DFT results

We ran r2SCAN+D4 on CsSr2O6I [R-3] (remark: without LO-TO splitting) and found that its top optical phonon is 719 cm-1.

We ran PBEsol on WRu2Ag [Cmcm] and found that its energy of formation is 0.33 eV/atom.

When rhombohedral WS2 is calculated with PET-OMAD-S+D3(BJ) (machine-learned potential) (remark: without LO-TO splitting), the top optical phonon is 432 cm-1. Experiment gives WS2 (P63/mmc) a highest zone-centre phonon of 438 cm⁻¹ (at 300 K, by infrared reflectance, on a pressed pellet).

When Ag8Al [I4/mmm] is calculated with HISS (remark: without LO-TO splitting), the top optical phonon is 186 cm-1.